Simulation summary

1. tetragonal GeS2 (I-42d), (110) surface, 7.9 Å film: r2SCAN ionisation energy 6.90 eV
2. AlSb (F-43m, no. 216), (110) slab, 8.8 Å film: MS2 ionisation energy 5.16 eV; vs measured: ionisation energy 5.22 eV ((110) face)
3. zinc-blende CdS (F-43m, no. 216), (110) slab, 6.2 Å film: PBEsol ionisation energy 5.86 eV; vs measured: CdS (phase not stated): ionisation energy 6.7 eV (single crystal, (110) face, 1x1 surface)
4. ordered Ge0.75Sn0.25 (P-3m1, no. 164), (10-10) slab, 10.8 Å film, hydrogen-capped: PBE ionisation energy 4.29 eV
5. ordered In0.5Ga0.5Se (Cm, no. 8), sheet, 1 layer: PBE+D3(BJ) ionisation energy 5.80 eV
6. ordered Mo0.75W0.25S2, sheet: HSE06 ionisation energy 6.25 eV
7. rock-salt PbTe (Fm-3m, no. 225), (001) slab, 6.6 Å film: PBEsol ionisation energy 4.18 eV; vs measured: PbTe (Fm-3m): ionisation energy 5 eV (sum of gap and electron affinity)
8. ordered Sn0.5Ge0.5 (F-43m, no. 216), (110) slab, 4.4 Å film, hydrogen-capped: PBEsol ionisation energy 4.93 eV
9. W3S4Se2 (Cm, no. 8), sheet, 4 layers: PBE+D3(BJ) (remark: doubtful) ionisation energy 3.80 eV
10. C (Ia-3), (001) surface, 6.7 Å film, hydrogen-capped: PBEsol ionisation energy 3.57 eV
11. PbSnOF2 (Pmmn, no. 59), (100) slab, 11.9 Å film: PBEsol ionisation energy 5.88 eV
12. CdSnTe3 (R3m, no. 160), (11-20) slab, 8.8 Å film: PBE+D3(BJ) ionisation energy 4.80 eV